First-principles data

At the DFT (PBEsol) level, B2 MgAu shows a density of states within about 0.4 eV of the Fermi level of 0.274 states/eV per atom.
At the revPBE+D3(BJ)+SOC level, an ultrathin sheet of cadmium diiodide (CdI2) (two layers, parallel, I over Cd) shows an electron affinity of 3.85 eV.
At the PET-OMAD-S+D3(BJ) (machine-learned potential) level, a sheet of Sb2SSeTe (two layers, turned 180°, Te over Sb) shows a binding energy of the two layers of 0.639 J/m².
At the DFT (PBE) level, BaSrCa2N2Cl2 (space group #160) (1 + 1 superlattice) shows a shear modulus (Hill average) of 27.66 GPa, a Young's modulus (Hill average) of 69.95 GPa, an elastic constant C11 of 91.75 GPa, an elastic constant C12 of 33.33 GPa, an elastic constant C13 of 25.47 GPa and an elastic constant C33 of 93.75 GPa.
At the rev-vdW-DF2 level, an ultrathin sheet of MgSiS3 shows a formation energy of -0.68 eV/atom.
According to hybrid DFT (HSE06), a sheet of WS2 (two layers, turned 180°, S over a hollow) has an electron affinity of 3.83 eV.
According to r2SCAN+D3(BJ), an ultrathin sheet of cadmium dichloride (CdCl2) (two layers, turned 180°, Cl over Cl) has a lattice constant a of 3.825 Å, a mean distance to the nearest neighbour of 2.643 Å, a height between the outermost atoms of 9.446 Å and a spacing of the two layers' centres of 6.540 Å.
According to DFT (PBE), rhombohedral BiAlO3 (remark: doubtful: it includes the strain energy of another functional's geometry) has a formation energy of -2.04 eV/atom.
According to DFT (PBE), NiCuAl (space group #107) has a density of 6.779 g/cm³, a mean distance to the nearest neighbour of 2.484 Å, a lattice constant a of 2.948 Å, a lattice constant c of 8.412 Å and a mean distance from Ni to its 14 nearest neighbours of 2.674 Å.
According to r2SCAN+D3(BJ), an ultrathin sheet of gallium monosulfide (GaS) (two layers, turned 180°, S over Ga) has an electron affinity of 3.75 eV.
At the DFT (PBE) level, GaP (space group R-3m) shows a volume of 21.0 Å³/atom. In the lab, GaP (F-43m) shows a volume of 20.24 Å³/atom (diffraction).
According to SevenNet-0 (machine-learned potential), PdIrCo4Pt2 (space group #10) (1 + 1 superlattice) has a volume of 13.4 Å³/atom.
At the HSE06@PBE level, an ultrathin sheet of platinum disulphide (PtS2) (two layers, turned 180°, S over S) shows a computed smallest direct gap of 2.276 eV.
At the hybrid DFT (HSE06) level, an ultrathin sheet of BiSbSe2Te (two layers, parallel, Se over Te) (remark: doubtful: the result may have an error that comes from the set-up or the analysis) shows an electron affinity of 4.78 eV.
At the DFT (PBE) level, Ta2MoCo (space group #225) shows a formation energy of -0.14 eV/atom.
According to PET-OMAD-S+D3(BJ) (machine-learned potential), Cd3ZnTeSSe2 (space group #6) (1 + 1 superlattice) has a bulk modulus of 57 GPa.